First-principles data

According to r²SCAN, InBPSb (Pmm2) has a cell volume per atom of 21.4 Å³ per atom. At the PBEsol level, Nb<sub>2</sub>TaC<sub>2</sub> (R-3m) shows a cell volume per atom of 12.6 Å³ per atom. At the CAM-B3LYP level, HgO (R3m) shows a cell volume per atom of 17.6 Å³ per atom. When HgO (Imm2) is measured, the volume is 16.13 Å³/atom (diffraction). At the r²SCAN level, AlZnCuAu (P4mm) shows a cell volume per atom of 14.3 Å³ per atom. According to PBEsol, ZrSi2Ge3 (P3m1) has a cell volume per atom of 23.3 Å³ per atom. According to MACE-MPA-0+D3(BJ) (machine-learned potential), BiSeCl (P6<sub>3</sub>mc) has a cell volume per atom of 29.7 Å³ per atom. According to r²SCAN, ordered GaAs<sub>0.75</sub>Sb<sub>0.25</sub> (I-42m) has a cell volume per atom of 24.2 Å³ per atom. According to r2SCAN+rVV10, CaCo<sub>2</sub>SiGa (I4mm) has a cell volume per atom of 15.4 Å³ per atom. At the MACE-MPA-0 (machine-learned potential) level, SnCdLi<sub>2</sub>Se<sub>4</sub> (I-42m) shows a cell volume per atom of 27.0 Å³ per atom. Measurements on SnCdLi2Se4 (Pna21) find a volume of 25.80 Å³/atom (293 K, diffraction). According to Stillinger-Weber (force field), Cd2ZnSeTeS (Cc) has a cell volume per atom of 26.8 Å³ per atom. At the PBEsol level, In<sub>2</sub>SbBi (I-42d) shows a cell volume per atom of 36.2 Å³ per atom. At the rev-vdW-DF2 level, ZrS<sub>3</sub> (P2<sub>1</sub>/m) (+0.75% [100] uniaxial strain) shows a cell volume per atom of 20.9 Å³ per atom. According to HSEsol, omega-Ti has a cell volume per atom of 16.5 Å³ per atom. As measured, Ti (P63/mmc) has a volume of 17.66 Å³/atom (diffraction). According to PBEsol, Sc<sub>3</sub>S<sub>2</sub> (R-3m) (+1.2% [0001] uniaxial strain) has a cell volume per atom of 19.0 Å³ per atom. According to PET-OMAD-S (machine-learned potential), Sn<sub>2</sub>Pd<sub>5</sub>La (I4/mmm) has a cell volume per atom of 18.1 Å³ per atom. At the PBEsol level, SnSrNa<sub>2</sub>Cl<sub>6</sub> (R3) shows a cell volume per atom of 27.8 Å³ per atom.